Calculated properties

AlNbO₄ [Pbcn, #60], neutral oxygen self-interstitial, 48-atom cell, from the pure elements
functional: DFT (r2SCAN)
defect formation energy: 2.67 eV

(112̄0) Al₂PAs surface [R3̄m, #166], 12.7 Å film
functional: RPBE
DOS near EF (about ±0.2 eV): 0.331 states/eV per atom

AgGaAsBr [Cc]
functional: SevenNet-0 (machine-learned potential)
volume per atom: 27.8 Å³/atom

La2SSe2 [P-6m2]
functional: HSE06@PBE
calculated largest eigenvalue gap in the neighborhood of the Fermi level: 2.374 eV
calculated energy gap between occupied and unoccupied states: 2.374 eV

LiGdSe₂ [R3̄m, #166]
functional: DFT (PBEsol)
lattice constant a: 4.056 Å
lattice parameter c: 19.11 Å

ScBiSb₂Te₆ [Cm, #8], free-standing 2D crystal, 1 layer
functional: PET-OMAD-S+D3(BJ) (machine-learned potential)
cleaving energy: 0.72 J/m²

(110) bcc In surface, 13.4 Å film
functional: LDA (VWN)
remark: doubtful
DOS near EF (about ±0.2 eV): 0.535 states/eV per atom

AlGaAs₂ [Cm, #8]
functional: revPBE+D3(BJ)
remark: doubtful: it includes the strain energy of another functional's geometry
excess enthalpy over a mechanical mixture of P63mc GaAs and P63mc AlAs: 3.257 meV per atom

Ta₂NbC₃ [P3̄m1, #164]
functional: DFT (PBEsol)
elastic stiffness c33: 570.9 GPa
elastic stiffness c44: 266.2 GPa

InBi [P4/nmm], (100) surface, 19.9 Å film
functional: DFT (PBE)
mean NN distance: 3.126 Å
distance between the top and bottom atomic planes of the slab: 17.20 Å
shortest interatomic distance: 3.055 Å

(112̄0) Zn₃S₂Se surface [P3m1, #156], 7.7 Å film
functional: DFT (PBEsol)
valence band maximum below the vacuum level: 5.92 eV

Na6B2Se5S [P1]
functional: DFT (PBEsol)
remark: doubtful
hole effective mass mh* harmonically averaged over directions: 1.488 m_e

α-Co [P6₃/mmc, #194], under -1.2% of biaxial strain in the (0001) plane
functional: DFT (PBEsol)
lattice constant a: 2.425 Å
lattice parameter c: 3.987 Å
lab value: unstrained Co (hcp, P63/mmc): a = 2.5, c = 4.06 Å

HfTiSe4 [I41/amd], (110) surface, 12.5 Å film
functional: DFT (PBEsol)
surface energy per unit area: 0.23 J/m²

Zr₂TeSSe₂, free-standing 2D crystal
functional: DFT (PBE)
lattice constant a: 3.800 Å
mean NN distance: 2.666 Å
vertical distance between the top and bottom atoms: 3.504 Å
average distance d_avg from S to the 3 nearest atoms: 2.565 Å
average distance d_avg from Te to the 3 nearest atoms: 2.937 Å

(112̄0) CdSnTe₂ surface [R3̄m, #166], 4.4 Å film
functional: PET-OMAD-S (machine-learned potential)
surface energy per unit area: 0.19 J/m²

WSeS [P6̄m2, #187], neutral tungsten vacancy (next to 6 S), 24-atom cell
functional: DFT (PBE)
remark: doubtful
M_tot per cell: 0.000 μB
maximum local spin moment: 0.000 μB

K2ClBr [R-3m], (11-20) surface, 8.8 Å film
functional: DFT (PBE)
valence band maximum below the vacuum level: 5.58 eV

Hf₆C₅ [C2/m, #12]
functional: DFT (PBE)
remark: without LO-TO splitting
highest Γ-point phonon frequency: 666 cm⁻¹

ScAuSi [P6̄m2, #187], titanium on the scandium site (site 1 of 2), 25% Ti
functional: DFT (r2SCAN)
DOS near EF (about ±0.4 eV): 0.304 states/eV per atom

Ta₂NbWAl₁₂ [Pmmm, #47], neutral tungsten-on-tantalum antisite, 32-atom cell, from the pure elements
functional: DFT (r2SCAN)
remark: doubtful: it includes the strain energy of another functional's geometry
defect formation energy: 0.98 eV

SiO₂ [Cc, #9]
functional: DFT (r2SCAN)
lattice constant a: 5.077 Å
lattice parameter b: 8.609 Å
lattice parameter c: 8.272 Å
mass density: 2.209 g/cm^3
mean NN distance: 1.608 Å
cell angle beta (conventional cell): 92.04 °
lab value: a = 18.49, b = 4.991 Å (single crystal, single-crystal X-ray diffraction, on the paper's own axes), density = 2.27 g/cm³ (tridymite (monoclinic))

(110) LiMgAs surface [F4̄3m, #216], 4.4 Å film
functional: DFT (r2SCAN)
valence band maximum below the vacuum level: 4.66 eV

InGaO₂, free-standing 2D crystal
functional: r2SCAN+D3(BJ)
remark: doubtful
conduction band minimum below the vacuum level: 6.52 eV